isotropic Eliashberg theory in r2SCAN predicts that DyRu2Si2 (dysprosium ruthenium silicide) (I4/mmm) has an isotropic Eliashberg T_c of 0.0 K. isotropic Eliashberg theory in r2SCAN gives Sc5Ge3 (scandium germanide) (P63/mcm) an isotropic Eliashberg T_c of 0.0 K. In the lab, Ta2Se (P4/nmm) shows a superconducting temperature of 3.8 K (by susceptibility, resistivity and heat capacity, on a polycrystal). isotropic Eliashberg theory in PBEsol gives Ta2Se (P4/nmm) an isotropic Eliashberg T_c of 5.9 K. isotropic Eliashberg theory in r2SCAN gives Pd2CuSi4 (palladium copper silicide) (R-3m) an isotropic Eliashberg T_c of 6.6 K. isotropic Eliashberg theory in r2SCAN predicts that Y2Tc2C3 (yttrium technetium carbide) (C2/m) has an isotropic Eliashberg T_c of 1.2 K. isotropic Eliashberg theory in PBEsol gives MgTi3N4 (Cmmm) an isotropic Eliashberg T_c of 3.3 K. Eliashberg theory (on r2SCAN's linear response, with PBEsol's spin-orbit correction) gives Sc2WC2 (scandium tungsten carbide) (P-3m1) (spin-orbit: if heavy) an isotropic Eliashberg T_c of 0.0 K, an anisotropic Migdal–Eliashberg critical temperature T_c (r²SCAN, SOC-corrected where applicable) of 0.2 K, a λ_e-ph of 0.33, a logarithmic moment ω_log of the Eliashberg spectral function at the r2SCAN level, after any spin-orbit correction of 20.4 meV, a r2SCAN electronic specific heat coefficient γ, including any spin-orbit correction of 3.51 mJ/(mol K²) and an electron–phonon coupling constant times mean square phonon energy (r2SCAN, including any spin–orbit correction) of 457 meV². isotropic Eliashberg theory in PBEsol predicts that intermetallic PrPtAl (P-62m) has an isotropic Eliashberg T_c of 0.7 K. isotropic Eliashberg theory in r2SCAN gives CaMg4Ag2 (P42/mnm) an isotropic Eliashberg T_c of 0.0 K. isotropic Eliashberg theory in r2SCAN gives intermetallic MgAg3 (I4/mmm) an isotropic Eliashberg T_c of 0.0 K. isotropic Eliashberg theory in r2SCAN gives ScCo2Si2 (scandium cobalt silicide) (I4/mmm) an isotropic Eliashberg T_c of 0.0 K. Eliashberg theory (on r2SCAN's linear response, with PBEsol's spin-orbit correction) gives Sc4SnS2 (scandium tin sulfide) (R-3m) (spin-orbit: if heavy) an isotropic Eliashberg T_c of 0.6 K, an anisotropic Migdal–Eliashberg critical temperature T_c (r²SCAN, SOC-corrected where applicable) of 0.8 K, a λ_e-ph of 0.48, a logarithmic moment ω_log of the Eliashberg spectral function at the r2SCAN level, after any spin-orbit correction of 11.4 meV, a r2SCAN electronic specific heat coefficient γ, including any spin-orbit correction of 11.93 mJ/(mol K²) and a clean-limit London penetration depth (r2SCAN, with any spin-orbit correction) of 84 nm. isotropic Eliashberg theory in r2SCAN predicts that BaAgIn4 (Cmcm) has an isotropic Eliashberg T_c of 1.0 K. isotropic Eliashberg theory in r2SCAN gives intermetallic PrPtSn (P-62m) an isotropic Eliashberg T_c of 0.0 K. isotropic Eliashberg theory in PBEsol gives intermetallic LiNiBe4 (F-43m) an isotropic Eliashberg T_c of 2.7 K. isotropic Eliashberg theory in r2SCAN predicts that Zr4BN2 (Cmcm) has an isotropic Eliashberg T_c of 0.2 K.